First-principles data

Compound; Space group; System; Functional; Remark; Result; measured
copper indium sulfide; Pmn2_1; -; GGA-PBEsol; -; formation energy from the elements -0.5 eV/atom; CuInS2 (I-42d): formation enthalpy -222 kJ/mol (give or take 0.034, from 902 to 1,110 K, by Knudsen-cell mass spectrometry)
InGaAl2N4; I-42m; +2.4% biaxial strain in the (001) plane, other dimensions held; PET-OMat-S (machine-learned potential); -; "strain energy E_s 15.53 meV atom⁻¹; average in-plane stress (tensile positive) 8.130 GPa"; -
NbZn; P2_1/m; -; HSE; -; N(E) within ~0.2 eV of E_F 0.478 states/eV per atom; -
NaFeO3; R-3c; -; r²SCAN; not the ground state; atomic volume 10 Å³ per atom; -